Computed values

formula, symmetry, theory, result, observed
CrMoN2, P-1, r²SCAN, formation energy -0.7 eV per atom, -
RhSi3, C2/c, r²SCAN, magnetic moment 0.0 μB per atom, -
O3Te, C2, r²SCAN, formation energy -0.6 eV per atom, O3Te (R-3c): formation enthalpy -348 kJ/mol (298 K)
U3Si, P63/mmc, r²SCAN, magnetic moment 0.0 μB per atom, -
CaF2, P42/mnm, r²SCAN+U, volume 16 Å³ per atom, CaF2 (Fm-3m): volume 13.59 Å³/atom (diffraction)
CoMgS3Sn, Pnma, r²SCAN, formation energy -0.8 eV per atom, -
R8 Ge, R-3, r²SCAN, formation energy 0.2 eV per atom, -
MgNiFeSnSe4, Pma2, r²SCAN+rVV10, calculated band gap 0.0 eV, -